First-principles data

Compound & Space group & Theory & Result & measured \\
\hline
HCl & R3 & r²SCAN+rVV10 & calculated direct band gap 6.36 eV & - \\
CuSnTaS$_5$ & P2$_1$/m, monoclinic & r2SCAN & electron band mass 0.62 mₑ & - \\
K$_2$Ba$_2$Pt & P3m1, trigonal & r²SCAN+rVV10 & volume per atom 54.9 A^3/atom & - \\
Y$_2$Os & I4/mmm, tetragonal & r2SCAN & net magnetic moment μ 0.00 μ_B/atom & - \\
alpha-BiBr & C2/m, monoclinic & r²SCAN+D4 & formation energy per atom -0.54 eV per atom & - \\
TlSbI$_4$ & P2$_1$, monoclinic & a calculation of effective masses (r²SCAN on HSE06+D3's structure, without spin-orbit coupling) & m$_h$* along the lightest direction 1.30 mₑ; highest hole effective mass in any crystal direction 3.41 mₑ; splitting between the top two valence bands at the VBM 0.21 eV; minimum energy separation to the next conduction band for states near the CBM 0.00 eV; smallest energy separation to the next band among states near the valence band maximum 0.01 eV; energy separation between the CBM and the opposite-spin conduction band edge 0.00 eV & - \\
Cs$_2$PbSe$_2$ & Pm, monoclinic & r2SCAN & mass density 4.80 g/cm3; E$_{compound}$ − E$_{competing}$ phases 58 meV per atom; E$_{coh}$ 2.86 eV per atom & - \\
Zr$_2$BTe & P6$_3$/mmc, hexagonal & PBEsol & intrinsic (phonon-limited) resistivity along the easy transport direction at room temperature 33.12 uOhm cm; resistivity anisotropy ρ$_{max}$/ρ$_{min}$ 1.05; electron-phonon resistivity at 77 K in the Ziman approximation 4.01 uOhm cm; phonon-limited (1/ρ)(dρ/dT) at room temperature 0.41 % per K; electron momentum relaxation time at room temperature (Drude model) 9.0 fs; PBEsol plasma energy 4.00 eV & - \\
Li$_5$InB$_4$ & P2/m, monoclinic & linear response in LDA & maximum Stoner product Iχ_0 0.34 & - \\
NiCu4Zn & Cmmm & r2SCAN & net magnetic moment μ 0.00 μ_B/atom & - \\
CoBe3 & P63/mmc & r2SCAN & frequency of the lowest Γ-point optical mode -63 1/cm; ω$_{max}$(Γ) without LO-TO splitting 646 1/cm & - \\
half-Heusler LiAlSi & - & r2SCAN & volume per atom 17.3 A^3/atom & volume = 17.38 Å³/atom (diffraction) \\